Relaxed structures from a DFT study of InP (F-43m) with F on 3.12% of the P sites (6.1×10²⁰ cm⁻³); periodic array of neutral dopants, at the undoped r2SCAN+rVV10 lattice

They can include metastable forms, forms that only their symmetry keeps from distorting, and reference structures, such as a clean host or a free molecule. Many lattices were held, and may come from another functional.

A doped cell (1 F, 32 In and 31 P atoms), relaxed in r2SCAN on the undoped crystal's lattice:
64
Lattice="11.7714 0 0 0 11.7714 0 0 0 11.7714" pbc="T T T"
In 2.991 2.991 0.042
In 11.723 11.723 0.042
P 1.47 1.473 1.444
P 7.354 1.473 1.429
P 10.279 4.436 1.448
P 1.47 7.36 1.429
P 4.454 4.455 1.514
P 7.357 7.358 1.483
P 4.433 10.281 1.451
P 10.259 10.26 1.514
In 5.943 2.954 2.942
In 11.764 2.951 2.885
In 2.955 5.949 2.937
In 11.76 8.771 2.942
In 2.948 11.767 2.886
In 8.765 11.759 2.937
In 8.826 5.888 2.961
In 5.887 8.827 2.961
P 10.249 1.511 4.349
P 1.432 4.465 4.349
P 4.455 1.434 4.358
P 1.509 10.259 4.358
P 7.385 4.412 4.462
P 10.302 7.329 4.462
P 4.41 7.388 4.461
P 7.326 10.304 4.461
In 2.981 2.993 5.658
In 11.721 11.733 5.658
In 8.877 2.956 5.947
In 11.758 5.837 5.947
In 5.874 5.877 5.909
In 8.837 8.84 5.909
In 2.955 8.878 5.949
In 5.836 11.76 5.949
F 1.428 1.515 6.16
P 4.349 4.353 7.341
P 10.362 10.365 7.341
P 7.356 1.473 7.361
P 1.47 7.358 7.361
P 7.358 7.357 7.389
P 10.489 4.225 7.461
P 4.228 10.486 7.464
In 8.847 0.023 8.835
In 2.569 0.374 8.837
In 0.382 2.561 8.833
In 5.863 2.92 8.833
In 8.907 5.807 8.798
In 2.92 5.868 8.835
In 0.023 8.851 8.833
In 5.81 8.904 8.801
P 4.383 1.484 10.31
P 10.333 1.458 10.309
P 1.485 4.382 10.309
P 7.353 4.414 10.269
P 4.415 7.353 10.272
P 10.3 7.361 10.269
P 1.459 10.332 10.31
P 7.361 10.299 10.272
In 8.841 2.948 11.731
In 11.766 5.874 11.731
In 2.948 8.842 11.733
In 5.873 11.766 11.733
In 5.901 5.899 11.754
In 8.815 8.813 11.754

A doped cell (1 F, 32 In and 31 P atoms), relaxed in r2SCAN on the undoped crystal's lattice:
64
Lattice="11.7714 0 0 0 11.7714 0 0 0 11.7714" pbc="T T T"
In 0.002 0.002 0.008
In 2.94 2.94 0.016
In 8.824 2.941 0.004
In 2.941 8.824 0.004
In 8.829 8.829 -0.001
P 1.47 1.47 1.484
P 7.346 1.474 1.482
P 4.423 4.423 1.461
P 10.311 4.404 1.471
P 1.474 7.346 1.482
P 7.36 7.36 1.469
P 4.404 10.311 1.471
P 10.303 10.303 1.48
In 8.844 5.892 2.936
In 5.892 8.844 2.936
In 2.977 0.036 2.967
In 8.842 0.008 2.961
In 5.86 2.946 2.968
In 0.036 2.977 2.967
In 2.946 5.86 2.968
In 0.008 8.842 2.961
P 10.338 1.492 4.447
P 7.368 4.423 4.406
P 4.423 7.368 4.406
P 10.311 7.358 4.424
P 1.492 10.338 4.447
P 7.358 10.311 4.424
P 4.363 1.537 4.466
P 1.537 4.363 4.466
In 0.023 0.023 5.942
In 5.862 0.036 5.852
In 8.812 2.94 5.888
In 0.036 5.862 5.852
In 5.86 5.86 5.882
In 2.94 8.812 5.888
In 8.824 8.824 5.888
In 2.675 2.675 6.153
P 4.363 4.363 7.292
P 10.338 4.382 7.337
P 4.382 10.338 7.337
P 7.344 1.47 7.359
P 1.47 7.344 7.359
P 7.346 7.346 7.355
P 10.301 10.301 7.364
F 0.858 0.858 7.97
In 2.886 0.023 8.806
In 8.82 0.002 8.827
In 0.023 2.886 8.806
In 5.862 2.977 8.792
In 2.977 5.862 8.792
In 8.842 5.867 8.821
In 0.002 8.82 8.827
In 5.867 8.842 8.821
P 4.382 1.492 10.262
P 10.301 1.465 10.299
P 1.492 4.382 10.262
P 7.358 4.404 10.289
P 10.303 7.349 10.297
P 4.404 7.358 10.289
P 1.465 10.301 10.299
P 7.349 10.303 10.297
In 5.867 0.008 11.758
In 0.008 5.867 11.758
In 5.892 5.892 11.756

A doped cell (1 F, 32 In and 31 P atoms), relaxed in r2SCAN on the undoped crystal's lattice:
64
Lattice="11.7714 0 0 0 11.7714 0 0 0 11.7714" pbc="T T T"
In 5.885 5.885 -0.001
In 8.829 8.829 -0.001
P 1.471 1.471 1.471
P 7.357 1.471 1.471
P 4.411 4.411 1.472
P 10.303 4.411 1.471
P 1.471 7.357 1.471
P 7.357 7.357 1.471
P 4.411 10.303 1.471
P 10.303 10.303 1.472
In 2.942 0.001 2.946
In 0.001 2.942 2.946
In 8.829 5.885 2.944
In 5.885 8.829 2.944
In 8.839 0.003 2.953
In 5.875 2.94 2.953
In 2.94 5.875 2.953
In 0.003 8.839 2.953
P 4.39 1.473 4.439
P 10.325 1.47 4.439
P 1.473 4.39 4.439
P 7.357 4.411 4.417
P 4.411 7.357 4.417
P 10.303 7.358 4.417
P 1.47 10.325 4.439
P 7.358 10.303 4.417
In 5.882 0.001 5.887
In 8.832 2.942 5.887
In 0.001 5.882 5.887
In 5.875 5.875 5.889
In 2.942 8.832 5.887
In 8.839 8.839 5.889
In 0.07 0.07 5.956
In 2.872 2.872 5.956
F 1.471 1.471 7.357
P 7.357 1.471 7.357
P 4.39 4.39 7.356
P 10.325 4.39 7.359
P 1.471 7.357 7.357
P 7.357 7.357 7.357
P 4.39 10.325 7.359
P 10.325 10.325 7.356
In 8.832 0.001 8.828
In 2.872 0.07 8.758
In 0.07 2.872 8.758
In 5.882 2.942 8.828
In 2.942 5.882 8.828
In 8.839 5.875 8.825
In 0.001 8.832 8.828
In 5.875 8.839 8.825
P 4.39 1.47 10.275
P 10.325 1.473 10.275
P 1.47 4.39 10.275
P 7.358 4.411 10.297
P 4.411 7.358 10.297
P 10.303 7.357 10.297
P 1.473 10.325 10.275
P 7.357 10.303 10.297
In 0.001 0.001 11.768
In 5.875 0.003 11.761
In 2.942 2.942 11.768
In 8.839 2.94 11.761
In 0.003 5.875 11.761
In 2.94 8.839 11.761

A doped cell at another concentration (In16P15F), relaxed in r2SCAN on the undoped crystal's lattice:
{"group": "I-43m", "cell": {"a": 11.771}, "sites": [["F", "2a", 0, 0, 0], ["In", "8c", 0.1193, 0.1193, 0.8807], ["In", "24g", 0.1249, 0.3742, 0.6258], ["P", "6b", 0, 0, 0.5], ["P", "24g", 0.0001, 0.2482, 0.2482]]}

A doped cell at another concentration (In16P15F), relaxed in r2SCAN on the undoped crystal's lattice:
{"group": "R3m", "cell": {"a": 16.647, "c": 10.194}, "sites": [["F", "3a", 0, 0, 0.5742], ["In", "3a", 0, 0, 0.7828], ["In", "9b", 0.0723, 0.1446, 0.4167], ["In", "9b", 0.1668, 0.3336, 0.0861], ["In", "9b", 0.1685, 0.0843, 0.0851], ["In", "18c", 0.0822, 0.414, 0.414], ["P", "9b", 0.0017, 0.5009, 0.5014], ["P", "9b", 0.0829, 0.1659, 0.1659], ["P", "9b", 0.1705, 0.0853, 0.8354], ["P", "18c", 0.0012, 0.2448, 0.4972]]}

A doped cell at another concentration (In16P15F), relaxed in r2SCAN on the undoped crystal's lattice:
{"group": "R3m", "cell": {"a": 16.647, "c": 10.194}, "sites": [["F", "3a", 0, 0, 0.399], ["In", "3a", 0, 0, 0.7065], ["In", "9b", 0.0006, 0.5003, 0.7497], ["In", "9b", 0.0812, 0.1624, 0.4186], ["In", "9b", 0.1659, 0.083, 0.0817], ["In", "18c", 0.0862, 0.4168, 0.4205], ["P", "9b", 0.0001, 0.5001, 0.4996], ["P", "9b", 0.0831, 0.1663, 0.1688], ["P", "9b", 0.1609, 0.0804, 0.8323], ["P", "18c", 0.086, 0.4184, 0.1692]]}

A doped cell at another concentration (1 F, 16 In and 15 P atoms), relaxed in r2SCAN on the undoped crystal's lattice:
32
Lattice="-5.8857 5.8857 5.8857 5.8857 -5.8857 5.8857 5.8857 5.8857 -5.8857" pbc="T T T"
In 5.961 3.01 -2.889
P 4.325 7.396 -1.527
P 10.211 1.445 -1.422
In 0.073 5.83 -0.065
In 2.946 2.861 -0.042
In 5.634 5.858 -0.036
P 4.327 -1.414 1.432
P 1.438 1.478 1.468
P 7.322 1.478 1.466
P 4.323 4.366 1.499
P -1.406 4.45 1.485
P 1.485 7.364 1.465
P -1.404 10.279 1.451
In 8.832 -0.029 2.85
In 5.636 -2.908 2.969
In 2.947 0.092 2.973
In 0.029 2.975 2.995
In 5.918 3.006 2.964
In 2.862 5.81 3.02
P 7.384 -1.58 4.294
P 4.483 1.492 4.434
P -1.408 7.349 4.376
P 1.498 -1.351 4.524
P 1.561 4.216 4.617
In -3.025 3.036 5.794
In 0.028 5.84 5.853
In 2.947 -2.9 5.97
In 2.991 2.575 6.252
F 0.285 1.465 7.363
In 2.982 0.398 8.431
P 1.561 -1.253 10.087
In 0.03 -0.02 11.713
